Computed values

formula	space group	system	method	result	expt.
V4Al	R-3m	-	DFT (r2SCAN)	mass per unit volume 5.43 g/cc; energy relative to competing phases 12 meV/atom; cohesive energy 4.67 eV per atom; density of states at the Fermi energy 0.59 per eV per atom	-
SrPa2O6	Cmmm	-	DFT (r2SCAN)	clamped-ion permittivity ε∞ computed with the r2SCAN functional 5.21	-
SrZnSn	P63/mmc	-	DFT (r2SCAN)	atomic volume 28.2 A^3/atom	-
cadmium(II) telluride (CdTe)	I4/mmm	-	DFT (PBE)	atomic volume 44.7 A^3/atom	CdTe (F-43m): volume = 34.01 Å³/atom (diffraction)
RuIr2Zn	P63/mmc	nonmagnetic calculation	DFT (PBE)	mass per unit volume 16.13 g/cc; cohesive energy 5.71 eV per atom; density of states at the Fermi energy 0.83 per eV per atom	-
HfTi2N3I3	Pmmn	-	r2SCAN+rVV10	mass per unit volume 5.88 g/cc; energy relative to competing phases 13 meV/atom; cohesive energy 5.39 eV per atom	-
MgMn3Ni3Ir	R-3m	-	DFT (r2SCAN)	heat of formation -0.30 eV per atom	-
RbMgIBr2	P4/mbm	-	DFT (r2SCAN)	net magnetic moment μ 0.00 μ_B/atom	-
NaCoF6	R-3m	-	r2SCAN+U	heat of formation -1.87 eV per atom	-
Sn2GeAs2	P-3m1	-	DFT (r2SCAN)	mass per unit volume 5.31 g/cc; energy relative to competing phases 22 meV/atom; cohesive energy 3.27 eV per atom; density of states at the Fermi energy 0.007 per eV per atom	-
anti-CdCl2-type dicesium oxide	-	-	r2SCAN+rVV10	mass per unit volume 4.89 g/cc; energy relative to competing phases -151 meV/atom; cohesive energy 2.66 eV per atom	density = 4.65 g/cm³, cohesive energy = 2.5 eV per atom
tetragonal barium tungsten oxide	-	-	r2SCAN+rVV10	atomic volume 16.5 A^3/atom	-